Computed values

With r2SCAN, we obtain for the Te_{Bi} defect (site 1 of 2) in ordered Rb1.5K0.5NaBi (space group P3m1, trigonal) (substituted fraction x = 1/8) a substitutional energy of -1.03 eV.
Calculations on a two-dimensional (2D) nanosheet of Mg2Al2S2Se3 (space group P-3m1, trigonal) (1L) with LDA yield an EA of 3.29 eV.
Calculations on the (110) surface of PdTl2F6 (space group Fm-3m) (9.0 Å film) with HSE03 yield an EA of 4.83 eV.
Calculations on a film with its surfaces parallel to the (110) planes of MgTiZn2 (roughly 9 Å in thickness, outermost Mg sites occupied by Cd) with r2SCAN yield a work function of 4.67 eV.
Calculations on a neutral Sc vacancy in YScCu (space group P31m) (27-atom cell) with PBEsol yield a density of states within about 0.4 eV of the Fermi energy of 0.970 states/eV per atom.
Calculations on the neutral V_{N} defect in Sc2HfN2 (space group R-3m, rhombohedral) (35-atom host supercell) with r²SCAN+SOC yield a density of states within about 0.4 eV of the Fermi energy of 0.582 states/eV per atom.
With PBEsol, we obtain for ScInSi2O7 (space group Imma, orthorhombic) a harmonic average of the effective mass of holes over crystal directions of 1.101 m_0, a GH of 127.4 GPa, a Young's modulus (Voigt–Reuss–Hill average) of 327.0 GPa, a maximum zone-centre vibrational frequency of the computational cell of 849.4 cm^-1, a Hill-averaged Poisson ratio of 0.283 and a vL (polycrystal) of 8.934 km/s.
Calculations on the Sn_{V} defect in BaV2P4O14 (space group P-1, triclinic) (substituted fraction x = 1/4) with BLYP (remark: doubtful: it includes the strain energy of another functional's geometry) yield a substitutional energy of 4.27 eV.
Calculations on a neutral Rh-on-La antisite in LaRhSn5 (space group P4/mmm) (28-atom cell) with r2SCAN yield a density of states within about 0.4 eV of the Fermi energy of 0.416 states/eV per atom.
With HISS, we obtain for the neutral V_{Ag} defect (site 3 of 4) in Ag7Al (space group P4/mmm, tetragonal) (32-atom host supercell) (remark: doubtful) a density of states within about 0.4 eV of the Fermi energy of 0.256 states/eV per atom.
With HSE06, we obtain for the P_{Cu} defect in 3R-cuprous aluminate (substituted fraction x = 1/13) a theoretical max. energy gap near EF of 1.516 eV, a theoretical energy separation between the highest filled and lowest empty states of 1.340 eV, a total spin magnetic moment of the cell of 2 μB and a largest atomic spin magnetic moment of 0.393 μB.
Calculations on an ordered Ta0.8Nb0.2Mo(110) slab (space group P4/mmm, tetragonal) (t_film = 9.0 Å) with HSEsol yield a theoretical electronic band gap of 0.00 eV.
Calculations on Mn6CN2 (space group P-31m, trigonal) with MACE-MPA-0 (machine-learned potential) yield an E_f of -0.29 eV atom⁻¹.
Calculations on the Cu_{Rh} defect in ZrRhAu (space group I4mm, tetragonal) (substituted fraction x = 1/9) with HSE03 yield a density of states within about 0.4 eV of the Fermi energy of 0.401 states/eV per atom.
With LDA, we obtain for a BaSrAgBi(110) slab (space group F-43m, cubic) (t_film = 11.5 Å) (remark: doubtful: the gap is so narrow that the bands may be crossed or inverted) a theoretical minimum direct band gap of 0.292 eV.
Calculations on Fe5Co (space group P-3m1, trigonal) with r2SCAN yield a density of states within about 0.4 eV of the Fermi energy of 1.366 states/eV per atom.
With HSE06, we obtain for the (10-10) surface of Sn2NiF6 (space group P-3) (15.2 Å film) a magnetization M of 0.22 μB per atom.
Calculations on a neutral Fr vacancy in Fr2MoCl6 (space group Fm-3m) (36-atom cell) with r2SCAN yield an average outward relaxation of the first-neighbor shell around the defect of 0.020 angstrom and a maximum host-atom displacement of 0.030 angstrom.
Calculations on MnPd2O6 (space group P-31m) with rVV10 yield a magnetization M of 0.33 μB per atom.
Calculations on V3Rh5 (space group Amm2) with PBEsol yield a volume per atom of 13.2 Å^3/atom.
With PBEsol, we obtain for the neutral Mg_{Rh} defect in Mg3RhAg2 (space group P-3m1, trigonal) (48-atom host supercell, chemical potentials taken from the elemental phases) a formation energy of 1.08 eV.
Calculations on the S_{Se} defect (site 1 of 2) in Sc8C3Se4O (space group R-3m, rhombohedral) (substituted fraction x = 1/8) with v2-sregTM yield a density of states within about 0.4 eV of the Fermi energy of 0.283 states/eV per atom.
Calculations on the neutral v_{Y} defect in Y6VO12 (space group R-3, rhombohedral) (38-atom host supercell) with HSE06 yield a density of states within about 0.4 eV of the Fermi energy of 0.003 states/eV per atom, a total spin magnetic moment of the cell of 5 μB and a largest atomic spin magnetic moment of 0.791 μB.
Calculations on Sc2CrH6 (space group Fm-3m, cubic) with HISS yield an average electron effective mass of 0.55 m_0.
With PET-MAD-S 1.6 (machine-learned potential), we obtain for Al substituting for Sn (next to 3 Ge and 1 Sn) in Sn3Ge3Si2 (space group Pm) (1 in 12) a substitutional energy of -0.13 eV.
Calculations on the neutral Se_{i} defect in ordered In0.875Ga0.125Se0.5S0.5 (space group P1, triclinic) (32-atom host supercell, chemical potentials taken from the elemental phases) with OFR2 (remark: doubtful: it includes the strain energy of another functional's geometry) yield a formation energy of 0.83 eV.
With r²SCAN+SOC, we obtain for the neutral V_{Ca} defect (site 1 of 4) in Ca6RhPt (space group Amm2, orthorhombic) (24-atom host supercell, chemical potentials taken from the elemental phases) (remark: doubtful: it includes the strain energy of another functional's geometry) a formation energy of 2.05 eV.
Calculations on Na3InP2 (space group P21/c, monoclinic) with HSE06 yield a theoretical max. energy gap near EF of 1.428 eV and a theoretical energy separation between the highest filled and lowest empty states of 1.428 eV. As measured, it has a band gap of 1.37 eV (powder, UV-Vis reflectance).
Calculations on Fe substituting for Mn in Cs2MnCl4 (space group C2/m) (1 in 4) with optB88-vdW yield a total spin magnetic moment of the cell of 1 μB and a largest atomic spin magnetic moment of 4.469 μB.
Calculations on ZnMoN2 (space group P63/mmc, hexagonal) with SG4 (remark: doubtful: the gap is so narrow that the bands may be inverted) yield a harmonic average of the effective mass of holes over crystal directions of 0.791 m_0.
Calculations on a CaCu2Si(10-10) slab (space group P63/mmc, hexagonal) (t_film = 7.0 Å) with PBEsol (remark: doubtful) yield a work function of 3.48 eV.
With HISS, we obtain for a LiCrSe2(10-10) slab (space group P-3m1, trigonal) (t_film = 9.5 Å) an EA of 5.02 eV.